DFT-PBE run on C15 TaV2 in Fd-3m finished: net moment = 0.00 μB/atom
HSEsol run on braunite (Mn7SiO12) finished: computed least direct gap = 1.85 eV
r²SCAN+D3 run on monoclinic WO3 in #14 (remark: D3 may have made this false) finished: lattice constant a = 7.305 Å, lattice constant b = 7.479 Å, lattice constant c = 10.482 Å, cell angle β = 133.03 degrees; vs experiment: a = 7.297, b = 7.528, c = 7.68 Å (monoclinic, powder, P21/n setting, XRD Rietveld refinement, on the paper's own axes)
r²SCANh run on inverse spinel NiFe2O4 in #74 finished: volume = 10.2 Å³/atom
r²SCAN+rVV10 run on zinc-blende GaSb finished: TO phonon at Γ = 227 cm⁻¹; vs experiment: zone-centre TO phonon = 231 cm⁻¹ (zincblende, 4 K)
vdW-DF-cx run on α-Mg3Bi2 finished: bulk modulus = 39 GPa; vs experiment: bulk modulus = 37 GPa (trigonal CaAl2Si2-type, 300 K, equation of state fit to powder XRD)
vdW-DF3-opt2 run on Y3Sc2Al3O12 garnet finished: lattice constant a = 12.337 Å; vs experiment: a = 12.271 Å (garnet)
rVV10 run on AgAuTe4 in P2/c finished: lattice constant a = 9.142 Å, lattice constant b = 4.552 Å, lattice constant c = 10.432 Å, cell angle β = 124.23 degrees; vs experiment: b = 4.478 Å (X-ray structure refinement, on the paper's own axes)